- VTaO4 in R-3m: PET-OMat-S+D3(BJ) (machine-learned potential) elastic constant C44 158.1 GPa, Poisson's ratio νH in the Hill approximation 0.295, polycrystalline P-wave velocity 7.072 km s⁻¹, vt (polycrystal) 3.811 km s⁻¹, θD from elastic constants 589.0 K
- YInGeSiO7 in P1, +1% biaxial strain in the (001) plane: PBE calculated smallest direct gap 3.031 eV
- hexagonal Ni2In in #194: PW91 (remark: doubtful: it includes the strain energy of another functional's geometry) E_f 0.07 eV atom⁻¹
- potassium peroxide in #189: PBE electron effective mass m* 0.87 mₑ
- Mg4Zn3O7 in R3m: PBE volume per atom 9.8 Å³ per atom
- Mo3 N4 V1 in #164, +2% (0001) biaxial strain: PBEsol volume per atom 9.8 Å³ per atom
- Hf1 N3 V1 Zr1 in #156, -2.4% (0001) biaxial strain: PBEsol (remark: doubtful) average DOS within approximately ±0.2 eV of the Fermi level 0.454 states/eV per atom, energy relative to the unstrained structure 18.00 meV/atom, mean in-plane normal stress in the tension-positive convention -11.60 GPa
- Re1 Se4 Ti1 in #187: r2SCAN calculated bandgap energy 0.00 eV
- C1 Na6 Te1 in #187: optB88-vdW E_f 0.09 eV atom⁻¹
- Al1 Ga1 N2 in #156, +2% (0001) biaxial strain: PBEsol softest optical mode frequency at q = 0 (negative if unstable) 186.6 cm^-1, mean electronic dielectric constant ε∞ 5.231, zero-frequency electronic refractive index (directional average) 2.287, extraordinary minus ordinary refractive index 0.017 [experiment: Al0.5Ga0.5N (alloy, P63mc): electronic permittivity = 4.4 (film, in the basal plane, infrared ellipsometry)]
- Mn2 O7 Y2 in #227: LDA+U harmonic mean of the directional hole effective masses 1.507 mₑ, largest local spin magnetic moment μ_spin 3.045 μB
- As2 Sn2 Sr1 in #166: LAK (remark: doubtful: it includes the strain energy of another functional's geometry) E_f -0.51 eV atom⁻¹
- molybdenum sulfide selenide in #164: GW (G₀W₀@LDA) (remark: doubtful: the step to a band edge, which was taken from another method's bands, may not hold here) calculated bandgap energy 1.12 eV [experiment: MoSeS (P3m1): optical gap = 1.68 eV (film, 1 layer, photoluminescence)]
- Ge1 Sn1 Te2 in #99: PBE (remark: doubtful: it includes the strain energy of another functional's geometry) E_f 0.05 eV atom⁻¹
- MnCoS2 in R-3m, -1% uniaxial strain along [0001]: LDA average DOS within approximately ±0.2 eV of the Fermi level 0.784 states/eV per atom, average vF 2.994 10⁵ m/s, degree of spin polarisation around EF -43.52 %, largest local spin magnetic moment μ_spin 3.626 μB
- wurtzite aluminum nitride in #186: LDA (remark: doubtful: it includes the strain energy of another functional's geometry) E_f -1.72 eV atom⁻¹ [experiment: formation enthalpy = -78.47 kcal/mol (hexagonal)]